Au2MnAl [No. 123]; r²SCAN; shear modulus G 40.0 GPa; Young's modulus 109 GPa; lateral contraction ratio ν 0.36; density ρ 12.3 g/cm3; incompressibility K 133 GPa; universal elastic anisotropy (A_U) 2.6
Mo2C [Pbcn]; r²SCAN; shear modulus G 157 GPa; Young's modulus 402 GPa; lateral contraction ratio ν 0.28; density ρ 9.09 g/cm3; incompressibility K 308 GPa; universal elastic anisotropy (A_U) 0.12 [expt.: shear modulus 139 GPa (ultrasonic pulse-echo), Young's modulus 351 GPa (ultrasonic pulse-echo), Poisson's ratio 0.264 (ultrasonic pulse-echo), density 9.18 g/cm³ (β, orthorhombic), bulk modulus 307 GPa (by high-pressure x-ray diffraction)]
MgZrPd2 [No. 225]; r²SCAN; shear modulus G 40.4 GPa; Young's modulus 110 GPa; lateral contraction ratio ν 0.36; density ρ 7.88 g/cm3; incompressibility K 133 GPa; universal elastic anisotropy (A_U) 0.35
Nb6MoIn [Pm-3]; r²SCAN; shear modulus G 66.5 GPa; Young's modulus 178 GPa; lateral contraction ratio ν 0.34; density ρ 8.81 g/cm3; incompressibility K 181 GPa; universal elastic anisotropy (A_U) 0.32
Pd5InSe2 [No. 139]; r²SCAN+rVV10; shear modulus G 30.4 GPa; Young's modulus 77.9 GPa; lateral contraction ratio ν 0.28; density ρ 9.23 g/cm3; incompressibility K 49.2 GPa; universal elastic anisotropy (A_U) 1.8
MnFe4IrSi2 [No. 115]; r²SCAN; shear modulus G 63.9 GPa; Young's modulus 173 GPa; lateral contraction ratio ν 0.35; density ρ 9.24 g/cm3; incompressibility K 195 GPa; universal elastic anisotropy (A_U) 5.7
ScZrRuRh [No. 99]; r²SCAN; shear modulus G 70.6 GPa; Young's modulus 186 GPa; lateral contraction ratio ν 0.31; density ρ 8.30 g/cm3; incompressibility K 166 GPa; universal elastic anisotropy (A_U) 0.17
LuRhIn [No. 62]; r²SCAN; shear modulus G 26.4 GPa; Young's modulus 73.5 GPa; lateral contraction ratio ν 0.39; density ρ 10.7 g/cm3; incompressibility K 112 GPa; universal elastic anisotropy (A_U) 4.1
Cu2ZnSiTeSe3 [No. 8]; r²SCAN; shear modulus G 30.2 GPa; Young's modulus 78.7 GPa; lateral contraction ratio ν 0.30; density ρ 5.42 g/cm3; incompressibility K 66.9 GPa; universal elastic anisotropy (A_U) 0.76
Hf2CoNiIr2Al2 [No. 115]; r²SCAN; shear modulus G 73.3 GPa; Young's modulus 196 GPa; lateral contraction ratio ν 0.34; density ρ 12.8 g/cm3; incompressibility K 199 GPa; universal elastic anisotropy (A_U) 0.79
Y2Pd4Ga3Ge [No. 115]; r²SCAN; shear modulus G 30.9 GPa; Young's modulus 85.3 GPa; lateral contraction ratio ν 0.38; density ρ 8.05 g/cm3; incompressibility K 117 GPa; universal elastic anisotropy (A_U) 0.69
Ca2Rh2In [No. 15]; r²SCAN; shear modulus G 28.2 GPa; Young's modulus 74.7 GPa; lateral contraction ratio ν 0.32; density ρ 5.99 g/cm3; incompressibility K 68.2 GPa; universal elastic anisotropy (A_U) 0.58